Computed values

crystal & space group & case & functional & remark & result & lab value \\
\hline
PtTe & R-3m & - & DFT-LDA & - & density of states within about 0.2 eV of the Fermi level 0.489 states/eV per atom; mean Fermi velocity 7.692 10⁵ m/s & - \\
Be$_2$PI & #160 & 2D sheet, 2 layers & HSE06 hybrid DFT & - & calculated band gap 1.3 eV & - \\
cesium trichlorochromate(II) (CsCrCl$_3$) & #12 & (100) face, 12.4 Å film & r2SCAN meta-GGA & not the ground state & largest spin moment on one atom 3.751 μB & - \\
mercury(II) selenide (HgSe) & - & (110)-oriented slab, about 9 Å thick, with Te for the outermost Se & DFT (PBEsol) & - & calculated band gap 0.4 eV & - \\
gallium mononitride (GaN) & - & (110)-oriented slab, about 10 Å thick, with In for the outermost Ga & r2SCAN+D3(BJ) & - & ionization energy 4.8 eV & - \\
hcp elemental ruthenium & #194 & (10$\bar{1}$0) face, 11.8 Å film & DFT (PBE) & - & surface energy 3.0 J/m2 & - \\
Al$_6$AsP$_2$Sb$_3$ & #157 & - & DFT (PBE) & - & calculated band gap 0.3 eV & - \\
germanium(II) selenide (GeSe) & - & 2D sheet & DFT (PBEsol) & - & ionization energy 4.6 eV & - \\
NaMoO$_2$ & #166 & (11$\bar{2}$0) face, 4.2 Å film & DFT (PBEsol) & - & density of states within about 0.2 eV of the Fermi level 0.611 states/eV per atom & - \\
Pb$_6$S$_3$Se$_2$Te & #12 & (100) face, 6.4 Å film & DFT (PBE) & doubtful & work function 4.2 eV & - \\
LaGa$_2$ & #65 & neutral vacant Ga site (Va$_{\mathrm{Ga}}$), under -2.4% of biaxial strain in the (11-20) plane, 24-atom cell & DFT (PBEsol) & - & mean outward shift of the defect site's first shell of neighbours -0.061 Å; largest shift of a host atom 0.098 Å & - \\
Th2Al & - & (101) film, about 11 Å thick & optB86b-vdW & - & work function 3.4 eV & - \\
trilithium nitride (Li$_3$N) & #191 & (10$\bar{1}$0) face, 12.5 Å film & DFT (PBE) & - & electron affinity 1.9 eV & - \\
PtNiCuAl$_2$ & #156 & (11$\bar{2}$0) face, 4.1 Å film & DFT (PBEsol) & - & mean distance to the nearest neighbour 2.406 Å; distance between the film's outermost nuclei 2.353 Å; shortest distance between two atoms 2.366 Å & - \\
ordered In$_{0.5}$Al$_{0.5}$As$_{0.5}$Sb$_{0.5}$ & #160 & - & optB88-vdW & - & density of states within about 0.4 eV of the Fermi level 0.060 states/eV per atom & - \\
FeVO4 & Cmcm & - & PET-OMat-S (machine-learned potential) & not the ground state & volume 12 Å³/atom & volume = 11.86 Å³/atom (diffraction) \\
Hf$_2$CSn MAX phase & #194 & - & LAK & doubtful & density of states within about 0.4 eV of the Fermi level 0.319 states/eV per atom & - \\
ordered CoGe$_{0.5}$Si$_{0.5}$ & #4 & (001) face, 4.5 Å film & DFT-LDA & - & mean distance to the nearest neighbour 2.243 Å; distance between the film's outermost nuclei 3.638 Å; shortest distance between two atoms 2.178 Å & - \\
SnBiSbTe$_4$ & #160 & 2D sheet, 2 layers & LAK & doubtful & ionization energy 4.7 eV & - \\
ordered MnPSe$_{0.5}$S$_{2.5}$ & - & 2D sheet & DFT (PBEsol) & not the ground state; doubtful & lattice constant a 6.030 Å & - \\
ordered Hf$_{0.25}$Zr$_{0.25}$Ti$_{0.5}$Se$_2$ & #10 & 2D sheet, 2 layers & PBE+D3(BJ) & doubtful & density of states within about 0.2 eV of the Fermi level 0.168 states/eV per atom & - \\
ordered Sc$_{0.75}$In$_{0.25}$N & #221 & neutral In-on-Sc antisite defect (In$_{\mathrm{Sc}}$), 32-atom cell & B3LYP+D3(BJ)-ATM & - & calculated widest gap near the Fermi level 1.885 eV; calculated gap between filled and empty levels 1.885 eV & - \\
W$_2$TeMoO$_{12}$ & #47 & - & SCAN & doubtful: it includes the strain energy of another functional's geometry & energy of mixing from W3MoO12 and Te3MoO12 in the P4/mmm structure -15.27 meV/atom & - \\
ordered Ge$_{0.5}$Si$_{2.5}$N$_4$ & #6 & substitutional O impurity at the N site (O$_{\mathrm{N}}$) (site 8 of 8), 1 in 24 & r2SCAN meta-GGA & - & lattice constant a 7.652 Å; lattice constant b 2.958 Å; lattice constant c 7.685 Å; mean distance from the doped site to its 3 nearest neighbours 1.801 Å; change in volume per atom 0.743 % & - \\